Calculated properties

Formula  Space group  Theory  Result  observed
W8Cr  I4/mmm  DFT-PBEsol  formation energy 0.04 eV/atom  -
Ba2N  R-3m  r²SCAN+rVV10  volume 34.7 Å³ per atom  volume 35.03 Å³/atom (293 K, diffraction)
In3Se2  #166  r²SCAN+rVV10  net magnetization 0.00 μB per atom  -
SrCaAg  #12  DFT-r2SCAN  bulk modulus K 22 GPa  -